Ba3Cr2O8 (R-3m): calculated and measured properties

Volume: calculated: LDA 14.64 Å³/atom; r2SCAN 15.68 Å³/atom; r2SCANh 15.61 Å³/atom; r2SCAN+D3 15.5 Å³/atom; RPBE 16.86 Å³/atom; PBE 16.07 Å³/atom; HSE06 15.71 Å³/atom; r2SCAN+rVV10 15.42 Å³/atom; PBE0 15.69 Å³/atom; SevenNet-0 (machine-learned potential) 16.44 Å³/atom; B3LYP 16.3 Å³/atom; HSE06+D3 15.18 Å³/atom; r2SCAN+D4 15.53 Å³/atom; PBEsol 15.22 Å³/atom | expt.: 15.74 Å³/atom (diffraction)